Calculated properties

| Compound | Symmetry | Case | Theory | Remark | Result | observed |
|---|---|---|---|---|---|---|
| rhombohedral Ag3SBr | #146 | - | PBEsol | doubtful | static dielectric constant ε_0 14.1 | - |
| Zn2SSe | P3m1 | +1.2% biaxial strain in the (0001) plane | HSE06@PBE | - | computed direct gap E_g,dir 2.549 eV | - |
| beta-PbO2 | - | - | WC | - | computed band-gap energy 0.00 eV | optical gap = 1.7 eV (β) |
| wurtzite GaP | P63mc | - | GFN1-xTB (tight binding) | - | c44 30.92 GPa; Poisson's ratio (Voigt–Reuss–Hill average) 0.268; H_V (empirical estimate) 5.721 GPa; longitudinal sound speed in the polycrystalline material 5.675 km s⁻¹; aggregate shear-wave velocity V_S 3.196 km s⁻¹; Debye temperature derived from elastic moduli 374.8 K | GaP (F-43m): Poisson's ratio = 0.31 (single crystal), Knoop hardness = 8.34 GPa, longitudinal speed of sound = 6.32 km/s (298 K), transverse speed of sound = 3.75 km/s; GaP (zincblende, F-43m): Debye temperature = 460 K (0 K) |
| trigonal intermetallic PtCo2Ni | #156 | -2.4% uniaxial strain along [1-100], other dimensions held | PBEsol | - | average DOS within approximately ±0.2 eV of the Fermi level 0.859 states/eV per atom; mean magnitude of the group velocity on the Fermi surface 3.624 10⁵ m/s; electron spin polarization in an energy window around E_F -59.30 %; largest atomic spin magnetic moment 1.724 Bohr magnetons; uniaxial stress σ (positive in tension) -11.12 GPa | - |
| rhombohedral Li8PtO6 (lithium platinum oxide) | #148 | at 5 GPa | PBEsol | without LO-TO splitting | highest Γ-point phonon frequency 706 cm-1 | - |
| trigonal LiMo3Se6 (lithium molybdenum selenide) | #164 | - | rVV10 | - | computed band-gap energy 0.00 eV | - |
| tetragonal HfTiCN | #123 | - | PET-OMAD-S (machine-learned potential) | - | average volume per atom 10.7 A^3/atom | - |
| 2H-CuGaO2 | P63/mmc | -0.8% biaxial strain in the (0001) plane | AM05 | - | lowest zone-centre optic mode frequency (negative when imaginary) 41.91 cm-1 | - |
| tetragonal MgZnO2 (magnesium zinc oxide) | #115 | +3% shear strain between [100] and [001] | PBE | - | average nearest-neighbour interatomic distance 1.987 Å; smallest first-neighbour distance of magnesium 1.979 Å; largest Mg–ligand distance in the first coordination shell 1.991 Å | - |
| Ge4SSe3 | Pmc21 | -2% uniaxial strain along [100] | LDA | - | computed band-gap energy 0.70 eV | GeS0.25Se0.75 (alloy, Pnma): band gap = 1.27 eV (nanostructure, diffuse reflectance) |
| tetragonal intermetallic Ta3Nb2Ru5 | #123 | - | PET-MAD-S 1.6 (machine-learned potential) | doubtful: it relaxed to a cell whose proportions differ from the given one's by over 8% | bulk modulus B_0 203 GPa | - |